At the DFT-r2SCAN level, monoclinic potassium hexachlorostannate (+2.4% equibiaxial strain in (010), other strain components zero) (remark: doubtful) shows a harmonic mean of the directional hole effective masses of 3.462 m0.

At the AM05 level, delta-LiV2O5 [Cmcm] shows a density of electronic states g(E) within roughly 0.4 eV on either side of the Fermi level of 0.261 states/eV per atom.

At the DFT-PBEsol level, VPt2Si3 [Pmc21] shows a volume per atom of 14.1 Å^3/atom.

According to DFT-PBEsol, M'-yttrium tantalate [P2/c, #13] has a D_calc of 7.661 g/cm^3, a mean distance to the closest neighbouring atom of 1.977 angstrom, a lattice parameter a of 5.100 angstrom, a b lattice parameter of 5.412 angstrom, a unit-cell edge length c of 5.281 angstrom and a β (conventional cell) of 96.72 °. In experiments on it, a = 5.108 Å (powder XRD, on the paper's own axes). In experiments on YTaO4 (M' monoclinic, P2/c), the density is 7.55 g/cm³ (lightly doped phosphor).

According to rVV10, WMoTe4 [P-6m2] has a me* of 0.50 m0.

According to WC, wurtzite boron phosphide has a me* of 0.34 m0. Experimentally, BP (zincblende, F-43m) has an electron mass of 0.67 m_e (300 K).

At the MACE-MPA-0 (machine-learned potential) level, SnHfO4 [P-4m2, #115] (at p = 20 GPa) shows a volume per atom of 10.5 Å^3/atom.

According to PBE+D3(BJ), BiCaS2F [P4/nmm, #129] has a frequency of the lowest Γ-point optical mode (negative values denote imaginary frequencies) of 30.48 cm^-1.

At the DFT-PBE level, Nb2P5 [Pnma, #62] (biaxially strained by +1% in the (001) plane) shows a lattice parameter a of 16.99 angstrom, a b lattice parameter of 3.391 angstrom, a unit-cell edge length c of 7.897 angstrom, a D_calc of 4.974 g/cm^3, a mean distance to the closest neighbouring atom of 2.419 angstrom and a shortest Nb–X distance (X in the first shell) of 2.526 angstrom. In the lab, Nb2P5 (orthorhombic high-pressure phase, quenched, Pnma) shows a = 16.727, b = 3.345, c = 7.909 Å (single crystal, 150 K, Pnma setting, single-crystal X-ray diffraction, on the paper's own axes).

At the SCAN level, Mo2WHfN4 [P2/m, #10] (at p = 2 GPa) shows a density of electronic states g(E) within roughly 0.2 eV on either side of the Fermi level of 0.430 states/eV per atom.

According to DFT-PBEsol, CaCH2O3Cl [C2/m, #12] (+2% equibiaxial strain in (001), other strain components zero) has a calculated VBM–CBM gap of 3.52 eV.

According to DFT-PBE, Al3Cu2 [P-3m1, #164] (+1.6% equibiaxial strain in (0001), other strain components zero) (remark: without LO-TO splitting) has a highest Γ-point phonon frequency of 333 cm^-1.